PdTlCsBr₄ (space group Pmmm) by r2SCAN + spin-orbit coupling → band gap Eg including spin-orbit coupling (r2SCAN) 1.30 eV
Al₁₀Ge₂O₁₉ (space group Cmc2₁) by r2SCAN + spin-orbit coupling → band gap Eg including spin-orbit coupling (r2SCAN) 3.02 eV
Re₃RbBr₁₀ (space group C2/m) by r2SCAN + spin-orbit coupling → band gap Eg including spin-orbit coupling (r2SCAN) 1.02 eV
SnGaAgS₄ (space group I4̄) by r2SCAN + spin-orbit coupling → band gap Eg including spin-orbit coupling (r2SCAN) 1.93 eV
AgLaOS (space group P4/nmm) by r2SCAN + spin-orbit coupling → band gap Eg including spin-orbit coupling (r2SCAN) 1.76 eV
RbZnP3O9 (space group R32) by r2SCAN + spin-orbit coupling → band gap Eg including spin-orbit coupling (r2SCAN) 5.64 eV
C₁₄H₁₂CaN₂O₁₀ (space group P1̄) by r2SCAN + spin-orbit coupling → band gap Eg including spin-orbit coupling (r2SCAN) 2.70 eV
Ga₂S₃ (space group P6₁22) by r2SCAN + spin-orbit coupling → band gap Eg including spin-orbit coupling (r2SCAN) 2.41 eV [observed: Ga2S3 (monoclinic, Cc): band gap 3.05 eV (single crystal, 300 K, thermoreflectance)]
InCs₂Sb (space group Amm2) by r2SCAN + spin-orbit coupling → band gap Eg including spin-orbit coupling (r2SCAN) 0.30 eV
SnScCsCl₆ (space group P312) by r2SCAN + spin-orbit coupling → band gap Eg including spin-orbit coupling (r2SCAN) 3.24 eV
C₂H₇N₄SBr (space group P1̄) by r2SCAN + spin-orbit coupling → band gap Eg including spin-orbit coupling (r2SCAN) 3.42 eV
Ta₂SrBaO₇ (space group Immm) by r2SCAN + spin-orbit coupling → band gap Eg including spin-orbit coupling (r2SCAN) 2.73 eV